Calculated properties

Task: estimate the r²SCAN result for orthorhombic Ti$_6$SiN$_4$ [#63].
Answer: theoretical density 5.05 g/cm³, ΔE vs. competing phases 35 meV atom⁻¹, cohesive energy of the solid 6.34 eV/atom and N(E$_F$) 0.54 per eV per atom

Task: estimate the HSE06 result for CaGa4O7 [C2/c] (temperature: 300).
Answer: lattice thermal conductivity along the most conductive direction at room temperature from the Boltzmann transport equation with HSE06 11.03 W/mK, average isotopically pure lattice thermal conductivity at room temperature (BTE, HSE06) 8.51 W/mK, proportion of heat-carrying phonon scattering due to 4-phonon interactions at room temperature (Peierls-Boltzmann equation, HSE06 hybrid functional) 7.1 %, Λ$_{50}$ at room temperature (phonon BTE, HSE06) 48.4 nm, lattice thermal conductivity along the a axis at room temperature from the Boltzmann transport equation with HSE06 7.20 W/mK and phononic thermal conductivity κ$_{ph}$ parallel to the crystallographic b axis at room temperature from the BTE at the HSE06 level 7.14 W/mK

Task: estimate the r²SCAN result for NdAlO3 [R-3c].
Answer: highest principal lattice thermal conductivity (LTC) at room temperature from an r2SCAN phonon BTE calculation 10.13 W/mK

Q: What does r²SCAN+rVV10 give for the (041) B33 AlZr surface?
A: The vacuum work function is 4.32 eV.

Q: What does DD-RSH-CAM give for orthorhombic Tb$_2$BaTe$_4$ [#62] (remark: 4f levels left out)?
A: The calculated difference between the lowest direct and fundamental band gaps (E$_{dir}$ − E$_g$) in DD-RSH-CAM is 0.00 eV.

Q: What does r²SCAN give for orthorhombic Pt$_2$Re [#71]?
A: The net spin moment is 0.00 μB per atom.

Task: estimate the r²SCAN+U result for monoclinic CuCa$_5$O$_6$ [#12].
Answer: volume per atom 13.1 Å^3/atom

Q: What does r²SCAN+rVV10 with independent particles and HSE06's gap give for rhombohedral Al$_2$Ca$_3$O$_6$ [#166]?
A: The Abbe number V$_d$ is 43.6, the polarization-dependent absorption edge shift is 0.27 eV, the high-frequency dielectric constant ε$_∞$ in the independent-particle approximation is 2.93, the theoretical maximum solar cell efficiency for a film 500 nm thick is 0.0 % and the α at λ = 589 nm is 0.00 per μm.

Task: estimate the linear response in r²SCAN result for tetragonal ZnHo$_2$ [#139].
Answer: electron-phonon mass enhancement parameter λ at the r2SCAN level, after any spin-orbit coupling correction 0.98

Q: What does AMSET without the carriers' screening of phonons (r²SCAN's bands fitted to HSE06's, with spin-orbit coupling) give for cubic Al$_5$CuS$_8$ [#216]?
A: The POP share of the total hole scattering rate at 600 K (pure crystal) is 91 %, the ratio of the maximum p-type power factor along the best axis to the worst-axis power factor at the same carrier concentration (AMSET, 600 K) is 1.0, the peak thermoelectric power factor (PF) for holes along the most favorable axis calculated with AMSET at 600 K is 13.8 μW/(cm K²), the electrical conductivity σ computed with AMSET for 10¹⁹ cm⁻³ hole doping at 600 K is 5 S/cm and the μ$_h$ (p = 10¹⁹ cm⁻³, 600 K, AMSET) is 3 cm²/(V s).

Q: What does HSE06 give for LaRhTeO6 [P312]?
A: The calculated E$_g$^dir is 4.15 eV.

Task: estimate the r²SCAN+rVV10 result for monoclinic ZrHf$_3$N [#8].
Answer: theoretical density 11.42 g/cm³, ΔE vs. competing phases 41 meV atom⁻¹, cohesive energy of the solid 7.00 eV/atom and N(E$_F$) 0.30 per eV per atom

Task: estimate the r²SCAN result for the (0001) rhombohedral Ti$_4$C$_3$Bi surface [#166].
Answer: vacuum work function 4.72 eV

Q: What does r²SCAN+rVV10 give for monoclinic Nb$_3$Se$_5$Br$_7$ [#11]?
A: The volume per atom is 27.2 Å^3/atom.

Q: What does r²SCAN+rVV10 give for rhombohedral Mg$_2$P$_2$Se$_6$ [#148]?
A: The net spin moment is 0.00 μB per atom.

Q: What does HSE06 give for tetragonal ZnBeSi$_2$P$_4$ [#82]?
A: The calculated E$_{gap}$ is 1.97 eV.

Task: estimate the r²SCAN's bands fitted to HSE06's (with spin-orbit coupling) result for Zn2SnO4 [P4122] (temperature: 600, bands: hse06, carriers: holes, doping: 19).
Answer: energy gap E$_g$ of the band structure used, at the HSE06+SOC level 3.30 eV

Task: estimate the AMSET (on r²SCAN's bands) result for Mg2ZnTe3 [Cc] (wavelength: 355, thickness: 2000, diameter: 80, bias: 5, gap: HSE06, bands: semilocal, hole mobility: 270, shift: 0.58) (remark: with an input set by hand).
Answer: μ$_e$ in the photodiode 273.7 cm²/(V s)

Task: estimate the r²SCAN+rVV10 result for tetragonal ZnCuKTe$_2$ [#119].
Answer: net spin moment 0.00 μB per atom

Q: What does r²SCAN give for cubic Cr$_4$PdMnS$_8$ [#216] (temperature: 300)?
A: The 4ph scattering rate Γ$_{4ph}$ normalised by the total rate for heat-carrying modes at room temperature (BTE with r2SCAN force constants) is 3.7 % and the phonon MFP at 50% of cumulative κ$_L$ at room temperature from the Boltzmann transport equation with r2SCAN is 16.7 nm.

Task: estimate the HSE06 result for Ba3Zn2P4 [C2/m].
Answer: net spin moment 0.00 μB per atom

Task: estimate the r²SCAN result for tetragonal MnSr$_2$O$_4$ [#139].
Answer: volume per atom 12.8 Å^3/atom
In the lab, MnSr2O4 (I4/mmm) shows a volume of 12.80 Å³/atom (diffraction).

Q: What does Boltzmann equation in the hybrid HSE06, with N's mass set to 28 give for YMoN3 [C2/c] (temperature: 300, mass of: N, mass: 28.0)?
A: The average lattice thermal conductivity at room temperature from the Boltzmann transport equation (HSE06, mass of one element changed) is 6.02 W/mK, the κ$_L$ along the highest-κ$_L$ direction with one element's mass modified (BTE, HSE06, 300 K) is 8.53 W/mK, the lattice thermal conductivity along the least conductive direction at room temperature (BTE, HSE06, atomic mass of one element changed) is 4.42 W/mK, the ratio of maximum to minimum directional lattice thermal conductivity at room temperature from the Boltzmann transport equation with HSE06 and a modified atomic mass for one element is 1.93, the HSE06-BTE mean phonon thermal conductivity κ$_{ph}$ at room temperature with no isotope disorder and the mass of one element substituted is 6.05 W/mK and the average fractional linewidth Γ/ω at room temperature from the HSE06 phonon BTE with a fictitious mass for one atomic species is 1.46 %.

Task: estimate the r²SCAN+rVV10 result for Rb2HgAsBr6(111) surface [Fm-3m].
Answer: valence band maximum below the vacuum level 6.05 eV